Compound & Space group & Case & Theory & Remark & Result & experimental value \\
\hline
anticotunnite Li$_2$O & - & +0.75% [001] uniaxial strain & HSE06 hybrid DFT & - & longest distance from O to its first shell of neighbours 2.052 Å; mean transverse strain -0.136 % & - \\
Co$_2$Sn$_4$Zn & R$\bar{3}$m, No. 166 & - & HISS & - & density of states within about 0.2 eV of the Fermi level 0.323 states/eV per atom & - \\
F$_6$NiRh & P$\bar{3}$1c, No. 163 & - & MACE-MPA-0 (machine-learned potential) & - & lowest optical phonon at the zone centre (negative if imaginary) 97.10 cm⁻¹ & - \\
Co6IrGe4 & P3m1 & - & SevenNet-0 (machine-learned potential) & - & lowest optical phonon at the zone centre (negative if imaginary) 28.56 cm⁻¹ & - \\
CuInSe$_2$ & R$\bar{3}$m, No. 166 & - & DFT (PBEsol) & - & lowest optical phonon at the zone centre (negative if imaginary) 57.11 cm⁻¹ & - \\
scheelite-type F$_4$SrZn & - & - & DFT (PBEsol) & - & onset of strong absorption (10 per μm) 6.183 eV; reflectance at 589 nm 4.596 %; refractive index at 589 nm 1.546; extinction coefficient at 589 nm 0.000; refractive index at 193 nm 1.733; extinction coefficient at 193 nm 0.177 & refractive index 1.455 (at 589 nm, mean index of uniaxial crystal) \\
CMgN$_2$ & P6$_3$/mmc, No. 194 & - & DFT (PBEsol) & - & hole mass (harmonic mean over directions) 1.294 m_e & - \\
Cd3Hg5Te8 & R3m & - & BEEF-vdW & doubtful: it includes the strain energy of another functional's geometry & formation energy -0.17 eV/atom & - \\
Al$_3$Cu$_3$Pt & R3m, No. 160 & - & SevenNet-l3i5 (machine-learned potential) & - & formation energy -0.31 eV/atom & - \\
Au$_2$Bi$_2$O$_2$SSe & P4mm, No. 99 & - & evGW0@r2SCAN & - & computed band gap 0.51 eV & - \\
NaBaP & F-43m & - & WC & - & median energy of the optical transitions 3.489 eV & - \\
In$_2$O$_8$Zn$_5$ & I$\bar{4}$m2, No. 119 & - & DFT (PBEsol) & - & formation energy -1.38 eV/atom & - \\
AlIn2GaP3Sb & Pm & (001)-plane biaxial strain: -0.8% & r2SCAN meta-GGA & - & energy relative to the unstrained cell 1.527 meV/atom; mean in-plane stress, positive in tension -1.235 GPa & - \\
Ti3ZrS3Se5 & Cm & at 8 GPa & r2SCAN meta-GGA & doubtful: the average over energy may be far from the value at the Fermi level itself, and can even change the other way & density of states within about 0.4 eV of the Fermi level 0.241 states/eV per atom & - \\
C$_2$In$_4$SeSn & P$\bar{6}$m2, No. 187 & - & DFT-LDA & - & density of states within about 0.2 eV of the Fermi level 0.277 states/eV per atom & - \\
ScOF & R-3m & - & HSE06 hybrid DFT & - & computed band gap 6.27 eV & - \\
BaNbP$_2$ & R$\bar{3}$m, No. 166 & - & HSE06 hybrid DFT & - & elastic Debye temperature 369.2 K & - \\
AlIn$_2$P$_3$ & Imm2, No. 44 & - & r2SCAN meta-GGA & - & lowest optical phonon at the zone centre (negative if imaginary) 72.27 cm⁻¹ & - \\
IrNTe & P2$_1$/c, No. 14 & - & vdW-DF2 & doubtful & hole mass (harmonic mean over directions) 0.728 m_e & - \\
TiW3 & Immm & - & r2SCAN meta-GGA & - & lattice constant a 3.160 Å; lattice constant b 4.460 Å; lattice constant c 9.028 Å; density 15.64 g/cm³; mean distance to the nearest neighbour 2.715 Å & - \\
RhSc & P4/mmm, No. 123 & - & vdW-DF3-opt2 & - & formation energy -1.06 eV/atom & RhSc (Pm-3m): formation enthalpy -189 kJ/mol (powder, direct synthesis calorimetry) \\
I$_2$La$_2$Pb & R$\bar{3}$m, No. 166 & (001) in-plane biaxial strain of +1% & GW (G0W0@r2SCAN) & - & computed band gap 0.68 eV & - \\
Al2Ga2Se3Te3 & P2/m & - & optB88-vdW & doubtful: it includes the strain energy of another functional's geometry & formation energy -0.46 eV/atom & - \\
C2H9N4O4As & Cc & on the lattice of C2H9N4O4P & r2SCAN+rVV10 & doubtful & hole mass (harmonic mean over directions) 4.078 m_e & - \\
Cr$_4$InMo & F$\bar{4}$3m, No. 216 & - & PET-OMat-S (machine-learned potential) & - & formation energy 0.15 eV/atom & - \\
Cu2WO5 & C2/m & - & optB88-vdW & - & density of states within about 0.4 eV of the Fermi level 0.447 states/eV per atom; largest spin moment on one atom 0.000 μB & - \\
BiF$_6$Sr & R$\bar{3}$m, No. 166 & external pressure of 8 GPa & r2SCAN meta-GGA & - & density of states within about 0.2 eV of the Fermi level 0.333 states/eV per atom & - \\
LaRhIn4Si2 & P4/mmm & - & PET-MAD-S 1.6 (machine-learned potential) & - & lowest optical phonon at the zone centre (negative if imaginary) 47.76 cm⁻¹ & - \\
B1 NY & - & - & SevenNet-l3i5 (machine-learned potential) & - & volume 14.9 Å³/atom & volume 14.50 Å³/atom (diffraction) \\
hexacelsian (Al$_2$BaO$_8$Si$_2$) & P$\bar{3}$, No. 147 & - & revPBE0 & - & computed smallest direct gap 7.812 eV & - \\
CsZnIrCl6 & P312 & - & DFT-LDA & - & computed smallest direct gap 2.189 eV & - \\
PRhTi & Pnma, No. 62 & - & DFT-LDA & - & density of states within about 0.4 eV of the Fermi level 0.406 states/eV per atom & - \\